Calculated properties

Crystal & Space group & Case & Method & Calculated direct band gap [eV] & measured \\
\hline
β-Ge3N4 & P63/m & -1% biaxial strain in the (0001) plane & GGA-PBE & 1.947 & - \\
GaN$_3$Y$_2$ & P3m1 & - & PBE0@PBE & 3.038 & - \\
Al8As5Sb3 & Cm & - & vdW-DF-cx & 0.816 & - \\
O$_3$SnZn & C2/m & -2% uniaxial strain along [010] & GGA-PBE & 0.837 & unstrained O3SnZn (R-3): optical gap 3.7 eV (at an unstated temperature, by optical absorption) \\
ordered BeSe$_{0.25}$S$_{0.75}$ & P$\bar{4}$3m & - & HSEsol & 3.408 & - \\
Al$_2$O$_6$PbZr & R32 & - & r²SCAN & 3.210 & - \\
Lu$_2$O$_7$Si$_2$ & C2/m & - & B3LYP & 6.739 & optical gap 7.15 eV (10 K, exciton peak in synchrotron VUV luminescence excitation) \\
B$_3$InN$_2$P$_2$ & Imm2 & - & r²SCAN+rVV10 & 0.814 & - \\
wurtzite GaN & P6$_3$mc & - & PBE0@PBE & 3.854 & band gap 3.4 eV (wurtzite, optical) \\
Cl$_6$Cs$_2$Ge & Fm$\bar{3}$m & - & GGA-PBE & 2.210 & - \\
Al$_2$O$_3$ & R$\bar{3}$ & - & HSE06@PBE & 7.489 & Al2O3 (sapphire, R-3c): band gap 9.0 eV (300 K) \\
Rb6PbO5 & I4mm & - & PBE0@PBE & 3.167 & - \\
cubic HfO2 & Fm-3m & at 9 GPa & GW (G₀W₀@PBEsol) & 5.437 & HfO2 (monoclinic, P21/c) at ambient pressure: smallest direct gap 5.61 eV (powder, 300 K, diffuse reflectance) \\
BrGeI & - & 2D slab, +1.5% biaxial strain in its plane & r²SCAN & 3.028 & - \\
AlBN$_2$ & P$\bar{6}$2m & - & HSE & 3.887 & - \\
LiS$_2$Sc & R$\bar{3}$m & -3% biaxial strain in the (0001) plane, other dimensions held & HSE & 3.579 & - \\